Task: estimate the GFN1-xTB (tight binding) result for h-BN (-1.5% uniaxial strain along [1-100]).
Answer: volume 9.1 Å³ per atom
Experimentally, unstrained BN (P63/mmc) has a volume of 9.04 Å³/atom (diffraction).

Task: estimate the DFT (PBEsol) result for CdBe3S3Se (P3m1).
Answer: static permittivity 8.4

Q: What does DFT (PBEsol) give for Cd2HgCl6 (Immm) (remark: doubtful)?
A: The hole mass (harmonic mean over directions) is 1.173 m_e.

Task: estimate the r2SCAN meta-GGA result for NiSnO3 (R3c).
Answer: volume 11.0 Å³ per atom

Q: What does rev-vdW-DF2 give for 1T-TaSe2 (P-3m1) (-2.25% biaxial strain in the (0001) plane)?
A: The lowest optical phonon at the zone centre (negative if imaginary) is 153.1 cm⁻¹.

Q: What does PBE+D3(BJ) give for zinc blende CdTe (F-43m)?
A: The calculated smallest direct gap is 0.783 eV.
When it is measured, the band gap is 1.5 eV (bulk).

Task: estimate the DFT-LDA result for GaBP2 (R3m) (remark: without LO-TO splitting).
Answer: top optical phonon 737 cm⁻¹

Q: What does PBE+D3(BJ) give for WMo2ReS8 (Pmm2) (+1.5% uniaxial strain along [001])?
A: The longest distance from S to its first shell of neighbours is 2.453 Å and the mean transverse strain is -0.249 %.

Q: What does PBE0@PBE give for a nanosheet of GaS (+6% uniaxial strain in its plane, at right angles to a shortest lattice vector)?
A: The calculated band gap is 3.25 eV.

Q: What does PET-MAD-S 1.6 (machine-learned potential) give for SnGeSi4 (P3m1) (remark: without LO-TO splitting)?
A: The top optical phonon is 483 cm⁻¹.

Q: What does DFT (PBEsol) give for AlGa3O6 (R3)?
A: The calculated smallest direct gap is 3.147 eV.
As measured, Al0.5Ga1.5O3 (alloy, monoclinic beta, C2/m) has a band gap of 5.15 eV (film, XPS energy loss onset).

Task: estimate the MACE-MPA-0 (machine-learned potential) result for WTiSi2 (Pmc2_1) (+2% uniaxial strain along [001], other dimensions held) (remark: doubtful: it relaxed to a cell whose proportions differ from the given one's by over 8%).
Answer: energy relative to the unstrained cell 4.386 meV/atom and uniaxial stress, positive in tension 4.848 GPa

Task: estimate the MACE-MPA-0 (machine-learned potential) result for In3GaO6 (R32).
Answer: energy relative to the R3 order 0.146 meV/atom

Q: What does r2SCAN meta-GGA give for a sheet of ZrS2 (+2% uniaxial strain along a shortest lattice vector)?
A: The electron affinity is 5.20 eV.

Q: What does DFT (PBEsol) give for high quartz (SiO2) (+1.5% shear strain between [1-100] and [11-20]) (remark: doubtful)?
A: The hole mass (harmonic mean over directions) is 2.992 m_e.

Q: What does DFT (PBE) give for Ni4Ti2V2Ge7 (I4/mmm)?
A: The volume is 14.0 Å³ per atom.

Q: What does r2SCAN meta-GGA give for In4AlP2Sb3 (Imm2) (+1% biaxial strain in the (001) plane)?
A: The lattice constant a is 4.424 Å, the lattice constant b is 4.454 Å, the lattice constant c is 30.65 Å, the density is 5.024 g/cm³, the mean distance to the nearest neighbour is 2.670 Å and the shortest distance from Al to its first shell of neighbours is 2.497 Å.

Task: estimate the DFT (PBE) result for V2SeP (P-6m2).
Answer: calculated band gap 0.00 eV

Q: What does PET-MAD-S 1.6 (machine-learned potential) give for HfZrNbN3 (Imm2)?
A: The lowest optical phonon at the zone centre (negative if imaginary) is 40.49 cm⁻¹.

Q: What does DFT (PBEsol) give for ScAlP2 (P3m1)?
A: The volume is 22.9 Å³ per atom.

Task: estimate the PBE+D3 result for Ge2Si9C (P3m1) (-0.8% biaxial strain in the (0001) plane).
Answer: volume 18.9 Å³ per atom

Task: estimate the r2SCAN meta-GGA result for InGaSe2 (P4/mmm).
Answer: lowest optical phonon at the zone centre (negative if imaginary) 53.46 cm⁻¹

Task: estimate the DFT (PBE) result for TaNbV2O10 (Pm).
Answer: volume 16.1 Å³ per atom

Q: What does LDA (VWN) give for Sc4AlGaN6 (C2/m)?
A: The mean electron mass is 0.34 electron masses.

Task: estimate the PBE+D3 result for SnGeN2 (Ima2) (-1% biaxial strain in the (001) plane) (remark: doubtful: the differences between the cells may be largely numerical noise or rounding).
Answer: mean electron mass 0.26 electron masses

Q: What does DFT (PBEsol) give for CeAg2Ge2 (I4/mmm) (on the lattice of CeNi2Ge2) (remark: doubtful)?
A: The density of states within about 0.2 eV of the Fermi level is 0.968 states/eV per atom.

Q: What does DFT (PBE) give for PbFeO2 (P4/mmm)?
A: The density of states within about 0.2 eV of the Fermi level is 0.538 states/eV per atom, the mean Fermi velocity is 3.093 10⁵ m/s, the spin polarisation near the Fermi level is -72.91 % and the largest spin moment on one atom is 2.781 μB.

Task: estimate the PET-MAD-S 1.6 (machine-learned potential) result for Pb5STe4 (I4/mmm) (+3.38% shear strain between [001] and [100]).
Answer: energy relative to the unstrained cell 1.103 meV/atom and shear stress 0.323 GPa

Task: estimate the DFT (PBE) result for Ba3Ti2SnO9 (Pmm2) (+0.8% uniaxial strain along [100]).
Answer: volume 13.9 Å³ per atom

Task: estimate the DFT (PBE) result for Mg3ZnO4 (Pm-3m) (+0.75% shear strain between [001] and [110]).
Answer: mean electron mass 0.26 electron masses

Q: What does HSE06@PBE give for CdZnSe2 (R3m)?
A: The calculated smallest direct gap is 1.588 eV.
Measurements on CdZnSe2 (alloy, F-43m) find a band gap of 2.1 eV (experimental value quoted from Adachi's 2009 compilation).

Task: estimate the MACE-MPA-0 (machine-learned potential) result for VAlO3 (R-3) (-3% biaxial strain in the (0001) plane).
Answer: energy relative to the unstrained cell 22.45 meV/atom and mean in-plane stress, positive in tension -12.65 GPa